Calculated properties

ScSn in Cmcm
functional: DFT (r2SCAN)
intrinsic resistivity at 300 K: 26.5 μΩ-cm

HgZn3Te4 in Cm
functional: PET-OMAD-S (machine-learned potential)
E_form: -0.32 eV/atom

MgPbP2 in I-42d
functional: DFT (LDA)
hole effective mass (harmonic mean over directions): 0.163 m0
G_Hill: 23.07 GPa
VRH-averaged elastic modulus E: 60.97 GPa
elastic constant C11: 74.51 GPa
elastic constant C12: 47.46 GPa

BiSbO4 in I41/a
functional: MACE-MPA-0 (machine-learned potential)
remark: without LO-TO splitting
highest optical phonon frequency at Γ: 679 1/cm
experiment: BiSbO4 (C2/c): highest zone-centre phonon 783 cm⁻¹ (powder, Raman)

Y2Ag2Te in P-6m2
functional: HSEsol
remark: without LO-TO splitting
highest optical phonon frequency at Γ: 218 1/cm

LiAgInCl3 in Imm2
functional: DFT-PBEsol
remark: doubtful: the cell and its end members may not have kept one structure
mixing enthalpy with respect to Immm Li2InCl3 and Immm Ag2InCl3: 4.299 meV/atom

AuPd in I41/amd
functional: hybrid DFT (HSE06)
calculated Eg: 0.00 eV

SrIn2O4 in Fd-3m
functional: DFT-PBEsol
volume per atom: 15.1 Å³ per atom
experiment: SrIn2O4 (Pnma): volume 13.10 Å³/atom (diffraction)

LaYCu2In6 in Amm2
functional: DFT (r2SCAN)
remark: without LO-TO splitting
highest optical phonon frequency at Γ: 232 1/cm

BaSnSeO6 in P312
functional: DFT (r2SCAN)
static εr: 10.3

YGaSe3 in R3m
functional: rev-vdW-DF2
calculated Eg: 0.29 eV

Ba2SnO4 in Pbam
functional: r2SCAN+D3(BJ)
direction-averaged optical dielectric constant: 4.035
directionally averaged long-wavelength refractive index: 2.009